Calculated properties

## chalcopyrite CdGeP₂(110) (No. 122), 10.1 Å thick film
DFT-PBEsol results
calculated direct band gap: 1.086 eV
measured: bulk CdGeP2 (I-42d): band gap = 1.8 eV

## Mo3InTe3 (P63/m)
DFT-PBE results
remark: doubtful
stiffness matrix element C44: 18.29 GPa
Hill-averaged Poisson ratio: 0.258
vL (polycrystal): 2.881 km/s
aggregate shear-wave velocity VS: 1.646 km/s
elastic Debye temperature θD: 182.8 K

## Cd2SSe (P3m1), (11-20) surface, 4.2 Å film
DFT-PBEsol results
ionization potential (IP): 6.0 eV

## Si₃Ge₂Sn (No. 156), neutral Si vacancy (VSi) (next to 1 Si and 3 Sn), 24-atom supercell, referenced to the pure elements
DFT-PBEsol results
defect formation enthalpy ΔHf: 1.2 eV

## CuGaS₂ (No. 31)
PET-MAD-S 1.6 (machine-learned potential) results
cell volume per atom: 19 Å³ per atom
measured: CuGaS2 (I-42d): volume = 18.72 Å³/atom (diffraction)

## HfZrTi₂N₄ (No. 166)
DFT-PBE results
density of states N(E) averaged over approximately EF ± 0.4 eV: 0.395 states/eV per atom

## ZnFe₇ (No. 123), middle impurity pair
AM05 results
density of states N(E) averaged over approximately EF ± 0.4 eV: 0.954 states/eV per atom
spin polarization around the Fermi energy: -14.37 %
net spin magnetisation per cell: 33.2 μB
highest spin moment of any atom: 2.394 μB

## Sc2GaBAl4N8 (I-4m2)
DFT-PBEsol results
mass density: 3.734 g/cm³
avg. NN distance rNN: 1.839 angstrom
a-axis lattice constant: 6.308 angstrom
lattice constant c: 8.728 angstrom
average distance from Ga to its 4 nearest neighbors: 1.926 angstrom
average distance from B to its 4 nearest neighbors: 1.708 angstrom

## ScS, (001)-oriented film, roughly 8 angstroms thick
DFT-PBEsol results
a-axis lattice constant: 3.637 angstrom
avg. NN distance rNN: 2.492 angstrom
thickness d from the bottommost to the topmost atom: 5.495 angstrom

## BiSb3S3Te3 (Cm), sheet, 1 layer
HSE06@PBE results
calculated band gap: 1.2 eV

## KCrS₂(112̄0) (No. 166), 7.2 Å thick film
DFT-r2SCAN results
EA: 3.2 eV

## 4H-Ag(0001) (No. 194), 16.4 Å thick film
SCC-DFTB (tight binding) results
surface energy σ: 1.1 J m-2
measured: Ag (Fm-3m): mean surface energy = 1.14 J/m² (crystal-vapor)

## Nb₃V₃As₂ (No. 155)
DFT-r2SCAN results
density of states N(E) averaged over approximately EF ± 0.4 eV: 0.610 states/eV per atom
excess enthalpy over a mechanical mixture of Pm3̄n V₃As and Pm3̄n Nb₃As: 59.85 meV atom⁻¹

## FeB-type HfSi (Pnma), (001) surface, 15.6 Å film
DFT-PBEsol results
avg. NN distance rNN: 2.555 angstrom
z_max − z_min of the slab's atomic positions: 14.66 angstrom
minimum nearest-neighbour distance: 2.413 angstrom

## TiVO₄(100) (No. 65), 9.8 Å thick film
DFT-PBE results
density of states N(E) averaged over approximately EF ± 0.2 eV: 0.336 states/eV per atom
spin polarization around the Fermi energy: 97.95 %
highest spin moment of any atom: 0.989 μB

## Cd₂ZnSTe₂(112̄0) (No. 156), 4.3 Å thick film
HSE06@PBE results
calculated band gap: 2.9 eV

## aurostibite (AuSb₂)
DFT-PBE results
a-axis lattice constant: 6.781 angstrom
mass density: 9.382 g/cm³
avg. NN distance rNN: 2.813 angstrom
minimum nearest-neighbour distance: 2.813 angstrom
measured: a = 6.656 Å (pyrite type (C2), X-ray diffraction), density = 9.98 g/cm³ (aurostibite, pyrite type, synthetic material)

## SnSi₂GeO₈ (No. 1)
DFT-r2SCAN results
mean electronic dielectric constant ε∞: 2.589
n_avg (long-wavelength limit, mean over directions): 1.609

## GaBP₂(112̄0) (No. 156), 3.5 Å thick film
DFT-HSE06 results
ionization potential (IP): 6.0 eV

## ScAl₃ (No. 123), Ge atom occupying an Al lattice site (GeAl) (site 1 of 2), 4.17% Ge-doped, under -1.5% (001) epitaxial strain
DFT (LDA) results
density of states N(E) averaged over approximately EF ± 0.4 eV: 0.320 states/eV per atom

## GeZrO₄ (No. 11)
DFT-PBE results
calculated direct band gap: 3.874 eV

## Sn2Ge2TeSe3 (Cm)
MACE-MPA-0 (machine-learned potential) results
Hill shear modulus: 13.05 GPa
Young's modulus (Voigt–Reuss–Hill average): 33.46 GPa
maximum phonon frequency at Γ (simulation cell): 173.1 cm^-1
Hill-averaged Poisson ratio: 0.282
vL (polycrystal): 2.750 km/s
aggregate shear-wave velocity VS: 1.516 km/s

## Cs₂KScH₆ (No. 225)
DFT-PBE results
mean electronic dielectric constant ε∞: 3.210

## InY₂AlN₄ (No. 156)
HSE06@PBE results
calculated band gap: 2.1 eV

## PdPb₂ (No. 140)
RPBE results
cell volume per atom: 26 Å³ per atom
measured: volume = 22.95 Å³/atom (diffraction)

## KLaTi₂O₆ (No. 123), N atom occupying an O lattice site (NO) (site 2 of 3), dopant: N, 16.7%
vdW-DF-C09 results
net spin magnetisation per cell: 1 μB
highest spin moment of any atom: 0.619 μB

## HfZrSiGeO8 (P2)
SevenNet-0 (machine-learned potential) results
enthalpy of formation: -2.7 eV/atom

## TaMoCo₆ (No. 38)
DFT-PBE results
remark: doubtful: the average over energy may be far from the value at the Fermi level itself, and can even change the other way
density of states N(E) averaged over approximately EF ± 0.4 eV: 0.946 states/eV per atom

## NaLiC2 (Imm2), (100) surface, 4.1 Å film
DFT-PBE results
avg. NN distance rNN: 1.805 angstrom
z_max − z_min of the slab's atomic positions: 2.513 angstrom
minimum nearest-neighbour distance: 1.262 angstrom

## Ga5N2PAs2 (Cm)
PET-OMat-S (machine-learned potential) results
Hill shear modulus: 55.01 GPa
Young's modulus (Voigt–Reuss–Hill average): 136.7 GPa

## AgAlSSe (No. 9)
DFT-PBE results
minimum optical phonon frequency ω_min at the Γ point (imaginary modes negative): 33.07 cm^-1

## Mg2Zn2TeSe3 (R3m)
MACE-MPA-0 (machine-learned potential) results
bulk modulus B0: 45 GPa